Al₅P₃Sb₂ (R3m)
functional: r2SCAN+D4
formation energy: -0.45 eV per atom

K₃LiO₂ (Pn-3m)
functional: LDA
formation energy: -1.38 eV per atom

Mg₃CaO₄ (Pmmm)
functional: r²SCAN
G_H: 111.0 GPa
Hill Young's modulus E_H: 267.4 GPa
Voigt-Reuss-Hill Poisson ratio ν_VRH: 0.204
polycrystalline longitudinal sound velocity: 9.243 km/s
polycrystalline shear wave velocity: 5.634 km/s

AgInGeTe₂S₂ (C2)
functional: PBEsol
bulk modulus K: 29 GPa

ZrVGe (I4/mmm)
functional: PET-OMat-S (machine-learned potential)
atomic volume: 17.0 A^3/atom

Zr2HgN (Cmcm), on the lattice of Zr2ZnN
functional: r²SCAN
frequency of the lowest Γ-point optical mode (negative values denote imaginary frequencies): 54.07 cm⁻¹

Ba3CaTa2O9 (P-3m1), +3% shear strain between [1-100] and [11-20]
functional: BEEF-vdW
E_strained − E_unstrained: 3.215 meV/atom
shear stress τ: 2.255 GPa

silver aluminum sulfide (P-4m2), under 0.5 GPa pressure
functional: PBEsol
remark: without LO-TO splitting
ω_max(Γ): 460 cm⁻¹

TaNbAl₄ (F-43m)
functional: OFR2
atomic volume: 15.5 A^3/atom

PbGa₂S₂Se₂ (Cccm)
functional: PBEsol
atomic volume: 24.2 A^3/atom

Al₅P₂As₂Bi (R3m)
functional: PET-OMAD-S (machine-learned potential)
atomic volume: 23.3 A^3/atom

InGa₄As₅ (I-4)
functional: HSE06
computed lowest direct bandgap: 1.111 eV
expt.: Ga0.8In0.2As (alloy, F-43m): band gap 1.13 eV (film, 300 K, direct; epitaxial single crystal on (100) GaAs, n = 1e17-1e18 cm-3, electroreflectance)

V₂Nb₂CN (P3m1)
functional: PBEsol
formation energy: -0.72 eV per atom

La2NbAsO8 (I-4m2), +2% biaxial strain in the (100) plane, other dimensions held
functional: PBEsol
remark: without LO-TO splitting
ω_max(Γ): 845 cm⁻¹

half-Heusler ZrPdSn
functional: r²SCAN
atomic volume: 21.5 A^3/atom
expt.: volume 21.05 Å³/atom (diffraction)

SrAlB₂O₆ (R-3), using the SrInB₂O₆ cell parameters
functional: PBEsol
remark: without LO-TO splitting
ω_max(Γ): 1204 cm⁻¹

GeCl3 (R-3), on the lattice of SiCl3
functional: optB88-vdW
remark: without LO-TO splitting
ω_max(Γ): 403 cm⁻¹

LuRhH6 (R-3m)
functional: r²SCAN
formation energy: -0.40 eV per atom

CdTi₂C (R3m)
functional: PBEsol
θ_D from the mean sound velocity: 386.9 K

MgSnZn₂O₄ (Pmm2)
functional: vdW-DF2
formation energy: -2.03 eV per atom

CdPtNiPb (F-43m)
functional: r²SCAN
formation energy: 0.04 eV per atom

Zn (Fm-3m)
functional: PET-OMat-S (machine-learned potential)
atomic volume: 15.2 A^3/atom
expt.: Zn (P63/mmc): volume 15.21 Å³/atom (diffraction)

Nb4B2SnSb (P-6m2)
functional: HISS
computed band-gap energy: 0.00 eV

Y₃ScO₆ (R-3), under uniaxial strain of +2% in the [11-20] direction
functional: r2SCAN+D3(BJ)
frequency of the lowest Γ-point optical mode (negative values denote imaginary frequencies): 104.3 cm⁻¹
ε_∞ (isotropic average): 3.864
zero-frequency electronic refractive index (directional average): 1.966

HfZrN₂O (I4mm), under uniaxial strain of +0.5% in the [110] direction
functional: HSE06
computed band-gap energy: 2.58 eV

AgBiOSe (P4/nmm)
functional: LDA
G_H: 38.77 GPa
Hill Young's modulus E_H: 101.5 GPa
elastic stiffness constant C11: 149.6 GPa
elastic stiffness constant C12: 81.40 GPa
elastic stiffness constant C13: 61.92 GPa

TiNb₄CN₄ (P3m1)
functional: PBEsol
N(E) within ~0.2 eV of E_F: 0.481 states/eV per atom
G_H: 187.0 GPa
Hill Young's modulus E_H: 467.6 GPa
elastic stiffness constant C11: 556.7 GPa
elastic stiffness constant C12: 204.0 GPa
elastic stiffness constant C13: 125.5 GPa
expt.: TiNb4CN4 (alloy, Fm-3m): Young's modulus 460 GPa (sound velocity)

AcZn₂PN₄ (I-42m), biaxial ε_∥ = +1.5%, (100) plane
functional: PBEsol
atomic volume: 12.5 A^3/atom

YLuPBiO8 (I-4m2)
functional: HSE06
computed lowest direct bandgap: 2.964 eV

potassium pentafluoroaluminate (P4/mmm)
functional: LDA
atomic volume: 14.9 A^3/atom
expt.: volume 16.45 Å³/atom (diffraction)

PbCd₃TeSSe₂ (Cm)
functional: HSEsol
computed band-gap energy: 1.86 eV

Cs₂ZnH₄ (I4/mmm)
functional: PBEsol
remark: without LO-TO splitting
ω_max(Γ): 1246 cm⁻¹